Computed values

Ca3SiO5 (P-43m) / MACE-MPA-0 (machine-learned potential) / minimum optical phonon frequency ω$_{min}$ at the Γ point (imaginary modes negative) 148.0 cm⁻¹
CoFeTa$_{4}$ (I422, tetragonal) / SevenNet-0 (machine-learned potential) / elastic constant C$_{44}$ 44.77 GPa / polycrystalline Poisson's ratio ν (Hill average) 0.408 / aggregate compressional wave velocity V$_{P}$ 4.395 km s⁻¹ / isotropic aggregate V$_{S}$ 1.729 km s⁻¹ / elastic Debye temperature θ$_{D}$ 233.6 K
4H-zinc sulfide (P6$_{3}$mc, hexagonal), uniaxially strained by +1.2% along [11$\bar{2}$0] / vdW-DF3-opt2 / V/N 19.7 Å^3/atom [measured: unstrained ZnS (4-layer polytype, P63mc): volume 19.81 Å³/atom (diffraction)]
Pd2InGa (Fm-3m), on the lattice of Pd2InAl / r2SCAN meta-GGA / density of states within about 0.2 eV of the Fermi energy 0.360 states/eV per atom / ⟨v$_{F}$⟩ 9.405 10⁵ m/s / unscreened plasma energy averaged over polarisation directions 7.664 eV / ρ × λ (directional average) 8.429 10⁻¹⁶ Ω m²
Cu2O (Pn-3m) / HSE06 hybrid DFT / theoretical minimum direct band gap 2.047 eV [measured: band gap 2.0 eV (bulk)]
TlGaSSe (C2/m), +3% uniaxial strain along [100] / r2SCAN+rVV10 (remark: without LO-TO splitting) / maximum zone-center phonon frequency (no LO-TO splitting) 298 cm⁻¹
GaMoTi$_{2}$ (P4/mmm, tetragonal) / r2SCAN meta-GGA (remark: without LO-TO splitting) / maximum zone-center phonon frequency (no LO-TO splitting) 294 cm⁻¹
Au$_{2}$HfMg (Fm$\bar{3}$m, cubic) / optB88-vdW / minimum optical phonon frequency ω$_{min}$ at the Γ point (imaginary modes negative) 84.46 cm⁻¹
NiTiSb (P4/nmm, tetragonal) / SevenNet-l3i5 (machine-learned potential) / minimum optical phonon frequency ω$_{min}$ at the Γ point (imaginary modes negative) 70.25 cm⁻¹
double perovskite strontium aluminum niobate, +2% equibiaxial strain in (001), other strain components zero / DFT (PBEsol) / theoretical minimum direct band gap 2.915 eV
CuZrGeSi (P4/nmm, tetragonal) / r2SCAN meta-GGA / density of states within about 0.2 eV of the Fermi energy 0.387 states/eV per atom
CaSr$_{3}$O$_{8}$ (P2, monoclinic) / r2SCAN meta-GGA / frequency of the highest optical mode at Γ in the computed cell 891.7 cm⁻¹ / mixing energy relative to SrO$_{2}$ and CaO$_{2}$ in the C2/c structure 10.32 meV atom⁻¹